{"formula": "TiTa3Mn8", "sg": "P3m1", "xc": "DFT (PBEsol)", "average DOS within approximately ±0.4 eV of the Fermi level [states/eV per atom]": 1.397, "spin polarisation near the Fermi level [%]": 0.30, "highest spin magnetic moment among all atomic sites [μB]": 0.159}
{"formula": "ordered Hf0.5Zr0.5Ge", "sg": "Pmc21", "xc": "N12", "average DOS within approximately ±0.4 eV of the Fermi level [states/eV per atom]": 0.314}
{"formula": "HfZr2S3Te3", "sg": "P1", "case": "sheet, 1 layer", "xc": "rVV10", "mean nearest-neighbor separation [Å]": 2.660, "thickness between the outermost atoms [Å]": 3.934, "lattice constant a [Å]": 3.801, "b [Å]": 10.17}
{"formula": "Ga5Al2P7", "sg": "R3m", "case": "neutral P vacancy (site 3 of 7), 42-atom cell", "xc": "DFT (LDA)", "computed gap between the highest occupied and lowest unoccupied levels [eV]": 0.000}
{"formula": "Y-Co-Sn compound YCo4Sn6", "sg": "I-42m", "xc": "MACE-MPA-0 (machine-learned potential)", "mean atomic volume [Å^3/atom]": 19}
{"formula": "α-TeO2", "sg": "P41212", "case": "Cr substituting for Te, 1 in 8", "expt.": "TeO2 (P41212): optical gap 3.69 eV (from a Tauc plot for an indirect gap, at room temperature, by diffuse reflectance, on a powder)", "xc": "RS-DDH", "computed widest band gap in the vicinity of the Fermi level [eV]": 3.148, "net spin magnetization integrated over the cell [μB]": 2, "highest spin magnetic moment among all atomic sites [μB]": 1.588}
{"formula": "Cu4Al3", "sg": "R3m", "case": "Zn substituting for Al (site 3 of 3), 8.33% Zn", "xc": "DFT (r2SCAN)", "lattice constant a [Å]": 2.710, "c [Å]": 43.21, "average distance from the dopant site to its 12 nearest neighbors [Å]": 2.645, "lattice volume change on a per-atom basis [%]": -0.528}
{"formula": "Pt-In compound Pt4In", "sg": "C2/c", "xc": "DFT (r2SCAN)", "average DOS within approximately ±0.4 eV of the Fermi level [states/eV per atom]": 0.585}
{"formula": "MgIn2SiO6", "sg": "I4/m", "xc": "DFT (LDA)", "formation enthalpy [eV per atom]": -2.3}
{"formula": "cesium beryllium iodide CsBe2I5", "sg": "C2", "case": "point defect V_{Be}⁰, 32-atom supercell", "xc": "N12", "computed widest band gap in the vicinity of the Fermi level [eV]": 2.731, "computed gap between the highest occupied and lowest unoccupied levels [eV]": 0.899}
{"formula": "Zr-Cu-Al compound ZrCu4Al8", "sg": "C2/m", "case": "point defect Ga_{Al} (12-fold site), substituted fraction x = 1/16", "xc": "r2SCAN+D3(BJ)", "remark": "doubtful: it includes the strain energy of another functional's geometry", "energy of substitution [eV]": 0.2}
{"formula": "MoRu6", "case": "(001) film, about 12 Å thick ({210} on the underlying cubic axes)", "xc": "N12", "average DOS within approximately ±0.2 eV of the Fermi level [states/eV per atom]": 1.202}